Au3 S1 Se3 Ta1 (R3m), using the Ag₃TaSSe₃ cell parameters by DD-PBE0 => calculated band-gap energy 1.1 eV
body-centered tetragonal In, under uniaxial strain of +2% in the [001] direction by r²SCAN => phonon-limited in-plane resistivity ρab at 300 K 9.688 μΩ-cm, phonon-limited electrical resistivity ρc at 300 K 9.906 μΩ-cm, λe-ph 1.113, electronic mean free path at T = 300 K 7.968 nm; vs lab value: unstrained In (I4/mmm): resistivity = 8.33 μΩ cm (in the basal plane, 298 K), electron–phonon coupling constant = 0.81 (empirical value); unstrained In (tetragonal, I4/mmm): resistivity = 8 μΩ cm (single crystal, along c, 298 K)
Ni2 O4 Si1 (Fd3̄m), (110) biaxial strain, ε∥ = +1.6%, ε⊥ = 0 by HSE06 => max. atomic spin moment ms 1.749 Bohr magnetons, ΔE vs. the undeformed cell 7.417 meV per atom, mean in-plane normal stress in the tension-positive convention 7.698 GPa; vs lab value: unstrained Ni2 O4 Si1 (Pnma): ordered moment = 2.03 μB (for Ni, 2 K, neutron powder diffraction)
ordered Sb₂S₁.₅Se₀.₅Te (R3m), +1.8% shear deformation between [112̄0] and [11̄00] by r2SCAN+D3(BJ) => frequency of the lowest Γ-point optical mode (negative values denote imaginary frequencies) 12.42 cm⁻¹
Al2 Ba1 Se2 Te2 (Cccm), under uniaxial strain of -2% in the [100] direction by LDA => calculated minimum vertical band gap 2.428 eV
NbMoSi4 (C2/m) by HSE06 (remark: without LO-TO splitting) => top zone-centre optical mode 409 cm⁻¹
ordered BeSiP₁.₅As₀.₅ (C2) by TASK => calculated minimum vertical band gap 1.772 eV
TaPbP (P4/nmm) by HSE06 => calculated band-gap energy 0.0 eV
Na1 O2 Rb5 Te1 (P4/mmm) by HISS => electron band mass 0.49 m0
Ga1 Pd2 Zr1 (Fm3̄m) by r²SCAN => atomic volume 16 Å³/atom
Li2MgGeS2Se2 (C2) by MS-PBEl => atomic volume 23 Å³/atom
ordered Mg₀.₅Cd₀.₅SiSbAs (C2) by HSE06 => atomic volume 27 Å³/atom
Cd2 Se3 Te3 Zn4 (P3m1) by r²SCAN => harmonic average of the effective mass of holes over crystal directions 0.309 m0
Bi1 F2 Sr2 (I4/mmm) by r²SCAN => density of states within about 0.2 eV of the Fermi energy 0.146 states/eV per atom
Co3Ir (P-6m2) by HSE06 => calculated band-gap energy 0.0 eV
TiMo3S6Te2 (P3m1), -1.5% biaxial strain in the (0001) plane by HSE06+D3(BJ) => density of states within about 0.4 eV of the Fermi energy 0.096 states/eV per atom, ΔE vs. the undeformed cell 7.077 meV per atom, mean in-plane normal stress in the tension-positive convention -4.218 GPa
Ag1 Ca1 Zn2 (R3m) by r2SCAN+SOC => atomic volume 21 Å³/atom
Co1 Mo4 Nb1 (Cmmm), using the NbWMo₄ cell parameters by r2SCAN+rVV10 => magnetic moment per atom 0.4 μB per atom
BaAu2InSn (I-4m2) by r2SCAN+SOC => density of states within about 0.2 eV of the Fermi energy 0.435 states/eV per atom
wurtzite InAs (P6₃mc), (0001) plane strained biaxially by -4.5% by r²SCAN => out-of-plane strain normal to (0001) 2.558 %
Ca1 Hf1 Na2 Te4 (P2/m), (001) plane strained biaxially by -0.8% by HSE06 => cell length a 7.552 Å, cell length b 4.268 Å, unit-cell parameter c 7.894 Å, density ρ 5.302 g/cm3, average nearest-neighbor distance 3.015 Å, shortest center-to-vertex distance in the Te coordination polyhedron 2.888 Å
Br1 Cl1 Cu1 (P2₁/m), using the AgBrCl cell parameters by rVV10 (remark: without LO-TO splitting) => top zone-centre optical mode 238 cm⁻¹
Ru4 V3 Zr1 (Im3̄m) by LDA (VWN) (remark: doubtful: it includes the strain energy of another functional's geometry) => energy of mixing ΔE_mix (reference states: VRu and ZrRu, both in space group Pm3̄m) 99.34 meV per atom
In3 N6 Sc2 Y1 (P3m1) by r2SCAN+rVV10 => calculated band-gap energy 1.5 eV